Computed values

| Compound | Space group | Case | Method | Remark | Result | experimental value |
|---|---|---|---|---|---|---|
| Heusler GaMnRu₂ | - | - | r2SCAN+D3 | - | volume 13.1 Å³ per atom | - |
| monoclinic KClO₃ | - | - | DFT-LDA | - | calculated band gap 5.25 eV | band gap 8.0 eV (reflection and photoemission yield spectra) |
| antifluorite PbMg₂ | - | - | r2SCAN0 | - | calculated least direct gap 1.58 eV | - |
| orthorhombic RbYTe₂O₆ | No. 62 | - | RPBE | - | calculated least direct gap 3.62 eV | - |
| iseite (Mo₃Mn₂O₈) | - | r2SCAN+U relaxed structure | r2SCAN0 | - | calculated band gap 3.62 eV | - |
| Al₂ZnO₄ spinel | - | - | DFT-LDA | without LO-TO splitting | highest zone-center phonon frequency 774 cm⁻¹ | highest zone-centre phonon 758 cm⁻¹ (single crystal, Raman) |
| Mo2N | I41/amd | - | revTPSS | - | net magnetic moment 0.00 μB per atom | - |
| Ba2YGaTe5 | Cmc21 | - | HSE06, corrected for spin-orbit coupling | - | calculated band gap 0.88 eV | band gap 1.08 eV (powder, diffuse reflectance) |
| orthorhombic CrAg₂O₄ | - | - | AM05 | - | lattice constant a 10.041 Å; lattice constant b 6.910 Å; lattice constant c 5.526 Å | a = 10.065, b = 7.013, c = 5.538 Å (powder X-ray diffraction, on the paper's own axes) |
| orthorhombic Sn₃MgCs₂Se₈ | No. 19 | - | r2SCAN+rVV10 | - | cohesive energy 3.42 eV per atom | - |
| monoclinic Zn₂MoO₇Te | No. 4 | - | PBE+D3 | D3 may have made this false | volume 14.3 Å³ per atom | volume 14.14 Å³/atom (293 K, diffraction) |
| Ba3Tb2P4S16 | Pbcn | - | r2SCAN0 | - | volume 25.3 Å³ per atom | volume 24.74 Å³/atom (293 K, diffraction) |
| MnV2O4 | Fd-3m | - | PBE+D3 | D3 may have made this false | isotropic shear modulus 41.2 GPa; isotropic Young's modulus 114 GPa; isotropic Poisson's ratio 0.389; elastic constant C11 223 GPa; elastic constant C12 147 GPa; elastic constant C13 147 GPa | - |
| cubic TiCaO₃ | No. 221 | - | MS2 | - | volume 11.4 Å³ per atom | TiCaO3 (Pnma): volume 11.17 Å³/atom (diffraction) |
| B1 RbCl | - | - | r2SCAN0 | - | calculated least direct gap 7.31 eV | band gap 8.3 eV |
| B1 LaS | - | - | vdW-DF2 | the same as its TO mode, since it is a metal in this method | LO phonon at Γ 232 cm⁻¹ | - |
| gamma-CuI | No. 216 | - | PBE0 | - | Debye temperature 177 K | Debye temperature 181 K (zincblende) |
| pyrophanite (MnTiO3) | R-3 | - | MS2 | without LO-TO splitting | highest zone-center phonon frequency 654 cm⁻¹ | highest zone-centre phonon 684 cm⁻¹ (ilmenite, ceramic, 300 K, Raman spectroscopy) |
| KSi2P3 | C2/c | - | PBE+D3 | - | lattice constant a 10.076 Å; lattice constant b 10.075 Å; lattice constant c 20.944 Å; cell angle β 96.91 degrees | - |
| wurtzite BeO | P63mc | - | PBE0 | without LO-TO splitting | highest zone-center phonon frequency 898 cm⁻¹ | highest zone-centre phonon 1097 cm⁻¹ (bromellite, Raman) |
| cubic PrB₆ | No. 221 | - | RPBE | 4f levels left out | calculated band gap 0.00 eV | - |
| rhombohedral B4C | R-3m | on the r2SCAN structure | QSGW | - | calculated band gap 2.93 eV | band gap 2.09 eV (boron carbide, exact stoichiometry not stated; later revised value) |
| rock-salt SrS | Fm-3m | - | PBE+D3 | - | formation energy -2.27 eV per atom | formation enthalpy -473 kJ/mol, or -2.45 eV/atom (298 K, thermochemical tables) |
| perovskite InLaO₃ | - | at the r2SCAN geometry | r2SCANh | - | calculated least direct gap 4.27 eV | - |
| full-Heusler GaVCo₂ | - | - | PET-OMATPES (a learned potential that was trained on r2SCAN), at its own relaxed structure and not DFT's | - | formation energy -0.33 eV per atom | formation enthalpy -113.6 kJ/mol (powder, 298 K, high-temperature direct synthesis calorimetry) |
| cubic GdB₆ | No. 221 | - | DFT (r2SCAN) | - | lattice constant a 4.104 Å | a = 4.111 Å (cubic) |
| half-Heusler LiCdP | F-43m | - | hybrid DFT (HSE06) | - | lattice constant a 6.092 Å | a = 6.096 Å (MgAgAs type) |
| monoclinic Pb₂Nb₂O₁₅Se₄ | No. 15 | - | DFT (r2SCAN) | - | cohesive energy 4.68 eV per atom | - |
| dwornikite (NiSO₄·H₂O) | - | - | LAK | - | spin moment of Ni 1.73 μB | - |
| monoclinic Mo₂Bi₂O₉ | No. 14 | - | revTPSS | - | calculated least direct gap 2.73 eV | optical gap 2.7 eV (direct transition assumed, diffuse reflectance Tauc plot) |
| orthorhombic Ag₈SiS₆ | No. 33 | - | optB86b-vdW | it relaxed far from the starting structure | volume 19.5 Å³ per atom | volume 19.59 Å³/atom (diffraction) |
| α-ThSi2-type LaSi2 | I41/amd | - | DFT (PBEsol) | - | calculated band gap 0.00 eV | band gap 0 eV (a metal, no gap) |